DFT results

Compound & Symmetry & Case & experiment & Theory & Remark & Result \\
\hline
α-cristobalite SiO$_2$ & - & - & - & MACE-MPA-0 (machine-learned potential) & - & total energy with respect to the Ima2 structure -5.99 meV/atom \\
B$_3$Al$_3$N$_5$P & No. 156 & - & - & PBEsol & - & volume 9 Å³ per atom \\
In$_6$PAs$_4$Sb & No. 156 & +2.4% uniaxial strain along [0001] & - & PBEsol & - & calculated electronic band gap 0.0 eV \\
AlB2N3 & Cmc21 & - & - & PBE & - & calculated minimum direct band gap 4.455 eV \\
WC-type NbN & - & +1% biaxial strain in the (0001) plane & unstrained NbN (P-6m2): volume 10.44 Å³/atom (diffraction) & optB88-vdW & - & volume 11 Å³ per atom \\
Ge$_2$SiN$_4$ & No. 122 & - & - & PBEsol & - & volume 11 Å³ per atom \\
PbHfO$_3$ (lead hafnium oxide) & No. 99 & - & PbHfO3 (Pbam): volume 13.97 Å³/atom (diffraction) & PBE+rVV10L & - & volume 14 Å³ per atom \\
HgMnGaF$_6$ (mercury manganese gallium fluoride) & No. 150 & - & - & PBE+U & - & formation enthalpy -2.5 eV atom⁻¹ \\
Ir$_2$PtPdSi$_4$ (iridium platinum palladium silicide) & No. 6 & +1.6% biaxial strain in the (001) plane, other dimensions held & - & r²SCAN & - & average nearest-neighbor distance 2.419 Å; shortest Pt nearest-neighbour distance 2.448 Å; distance from platinum to the furthest atom in its first coordination sphere 3.021 Å \\
CdMg3S3Te & P3m1 & -1% biaxial strain in the (0001) plane & - & PBEsol & - & m$_e$* 0.20 m₀ \\
Li$_2$Sn$_2$O$_5$ (lithium tin oxide) & No. 37 & +1.5% uniaxial strain along [010], other dimensions held & - & HSE06@PBE & - & calculated minimum direct band gap 3.546 eV \\
SnGe2S3 & I4/mmm & - & - & SevenNet-l3i5 (machine-learned potential) & - & minimum optical phonon frequency ω$_{min}$ at the Γ point (imaginary modes negative) -86.72 cm-1 \\
GaAlO$_3$ (gallium aluminum oxide) & No. 8 & -0.75% biaxial strain in the (100) plane & - & PET-OMat-S+D3(BJ) (machine-learned potential) & - & volume 10 Å³ per atom \\
PbSi4C7 & P-6 & +1.5% uniaxial strain along [1-100], other dimensions held & - & LDA & doubtful: the gap is so narrow that the bands may be crossed or inverted & calculated electronic band gap 0.1 eV \\
TaSi3C3Sn & P3m1 & - & - & PBE & doubtful: it includes the strain energy of another functional's geometry & formation enthalpy 0.4 eV atom⁻¹ \\
SnSSe & - & atomically thin sheet & - & PBE & doubtful & IP 6.4 eV \\